DFT results

Q: What does DD-PBE0 give for PbBrI (R-3m)?
A: The calculated widest gap in the density of states around EF is 3.149 eV and the calculated occupied-unoccupied gap is 3.149 eV.

Task: estimate the r2SCAN+rVV10 result for Cs4Fe2O5 (C2/c) (remark: not the ground state).
Answer: calculated widest gap in the density of states around EF 1.109 eV and calculated occupied-unoccupied gap 1.109 eV

Task: estimate the HSEsol result for a Cd substitutional on Ca in Ca2Ga2O5 (Ima2) (sublattice concentration 1/8).
Answer: calculated widest gap in the density of states around EF 3.879 eV and calculated occupied-unoccupied gap 3.879 eV

Task: estimate the PBEsol result for chalcopyrite magnesium silicon arsenide.
Answer: calculated widest gap in the density of states around EF 1.062 eV and calculated occupied-unoccupied gap 1.062 eV
Experiment gives it a band gap of 1.83 eV.

Q: What does LDA give for a Ru substitutional on W in 2H-tungsten(IV) telluride (dopant: Ru, 12.5%)?
A: The calculated widest gap in the density of states around EF is 0.266 eV and the calculated occupied-unoccupied gap is 0.266 eV.
As measured, WTe2 (1T' monolayer, Pmn21) has a band gap of 0.06 eV (monolayer, film, ARPES).

Q: What does TASK give for a Sc substitutional on Ti in half-Heusler TiRhSb (sublattice concentration 1/8)?
A: The calculated widest gap in the density of states around EF is 0.821 eV and the calculated occupied-unoccupied gap is 0.000 eV.

Task: estimate the HSE06 result for a P substitutional on O (site 2 of 2) in fergusonite lanthanum orthoniobate (sublattice concentration 1/16) (remark: doubtful).
Answer: calculated widest gap in the density of states around EF 1.578 eV
When LaNbO4 (C2/c) is measured, the optical gap is 4.35 eV (from a fit that allows for excitons, at an unstated temperature, by diffuse reflectance, on a powder).

Q: What does HSE06 give for In4Al3P3As4 (Cm)?
A: The calculated widest gap in the density of states around EF is 1.247 eV and the calculated occupied-unoccupied gap is 1.247 eV.

Task: estimate the r2SCAN result for TiSn3S6Se2 (C2).
Answer: calculated widest gap in the density of states around EF 0.495 eV and calculated occupied-unoccupied gap 0.495 eV

Q: What does AM05 give for Be2SnSiP4 (I-4)?
A: The calculated widest gap in the density of states around EF is 0.862 eV and the calculated occupied-unoccupied gap is 0.862 eV.

Task: estimate the DD-PBE0 result for BaSn2Te3 (Pmc2_1).
Answer: calculated widest gap in the density of states around EF 0.778 eV and calculated occupied-unoccupied gap 0.778 eV

Q: What does HSE06 give for an As substitutional on O (site 1 of 2) in minium (trilead tetraoxide) (sublattice concentration 1/16)?
A: The calculated widest gap in the density of states around EF is 1.381 eV, the calculated occupied-unoccupied gap is 1.381 eV, the net spin magnetisation per cell is 1 μB and the largest atomic spin magnetic moment is 0.518 μB.
Experimentally, undoped Pb3O4 (red lead, P42/mbc) has a band gap of 2.14 eV.